{"formula": "HgCd2S2Se", "sg": "Imm2", "xc": "vdW-DF", "cell volume per atom [Å3/atom]": 29.1}
{"formula": "MoW2NbS8", "sg": "P3m1", "case": "uniaxial [1-100] strain of +2.4%", "xc": "r²SCAN", "calculated Eg [eV]": 0.00}
{"formula": "GaAlY2ScN5", "sg": "Cm", "xc": "GGA-PBEsol", "cell volume per atom [Å3/atom]": 13.8}
{"formula": "HfIr6Ge6", "sg": "P6/mmm", "xc": "PET-OMat-S (machine-learned potential)", "min. optical phonon freq. at Γ (imag. as negative) [cm^-1]": -119.8}
{"formula": "ordered HfGa0.5Al1.5", "sg": "R-3m", "xc": "BEEF-vdW", "cell volume per atom [Å3/atom]": 17.2}
{"formula": "CoZnTe2", "sg": "P-4m2", "xc": "LDA", "remark": "doubtful: it relaxed to a cell whose proportions differ from the given one's by over 8%", "density of states within about 0.4 eV of the Fermi energy [states/eV per atom]": 0.977, "maximum local spin moment [μB]": 0.000}
{"formula": "SiO2", "sg": "P6322", "case": "uniaxial [1-100] strain of -3%", "xc": "MACE-MPA-0 (machine-learned potential)", "cell volume per atom [Å3/atom]": 15.4, "measured": "unstrained SiO2 (P3221): volume = 13.03 Å³/atom (diffraction)"}
{"formula": "Cu2SiSe4", "sg": "I-42m", "xc": "SOGGA", "density of states within about 0.2 eV of the Fermi energy [states/eV per atom]": 0.698}
{"formula": "RhScBaO6", "sg": "P-31c", "case": "(0001) in-plane biaxial strain of -1%", "xc": "r²SCAN", "cell volume per atom [Å3/atom]": 15.4}
{"formula": "Mg6Te5Se", "sg": "C2/m", "xc": "MACE-MPA-0 (machine-learned potential)", "formation energy per atom [eV atom⁻¹]": -0.88}
{"formula": "AgHfF6", "sg": "Fm-3m", "xc": "r2SCAN-L", "formation energy per atom [eV atom⁻¹]": -2.86}
{"formula": "TiZnGeO5", "sg": "C2/c", "xc": "MACE-MPA-0 (machine-learned potential)", "cell volume per atom [Å3/atom]": 12.6}